Computed values

Formula; Symmetry; Method; Remark; Formation enthalpy [eV atom⁻¹]; lab value
PdNi2Co; P3m1, #156; DFT-PBE; doubtful: it includes the strain energy of another functional's geometry; 0.10; -
In4PAs3; Pmm2; AM05; -; -0.21; -
Pd4GeSi; Pmc21; DFT-PBEsol; -; -0.66; -
InBPAs; R3m, #160; DFT-PBEsol; -; 0.13; -
Ta2O5; Pbam, #55; MACE-MPA-0 (machine-learned potential); -; -2.96; Ta2O5 (phase not stated): formation enthalpy -2100 kJ/mol (298 K)
sulvanite-type NbCu3S4; -; PET-MAD-S 1.6 (machine-learned potential); -; -0.74; -
Sc2O3; R-3c, #167; DFT-PBE; doubtful: it includes the strain energy of another functional's geometry; -3.61; Sc2O3 (Ia-3): formation enthalpy -1908.7 kJ/mol (298 K)
Ta2Mn2Mg2O9; P-3c1, #165; PBE+U; -; -2.98; -
ZrTiN2; P-6m2; DFT (LDA); -; -2.04; -
InSb-I; -; PBE+SOC; -; -0.12; formation enthalpy -30.5 kJ/mol, or -0.158 eV/atom
Al2Ga3InP6; P3m1, #156; revPBE+D3(BJ); -; -0.36; -
Cu2Th; P6/mmm, #191; DFT (r2SCAN); -; -0.19; -
Mn2Ga7Pb3; C2/c; DFT-PBE; -; 0.07; -
Li2AuCl3; P-3m1; DFT-PBE; doubtful: it includes the strain energy of another functional's geometry; -1.11; -
Bi10SnCu4; R3m, #160; DFT-PBE; doubtful: the cell's symmetry or starting geometry may have kept it from a lower structure; 0.29; -
GeSb2S4; R3m, #160; DFT-PBE; doubtful: it includes the strain energy of another functional's geometry; -0.18; -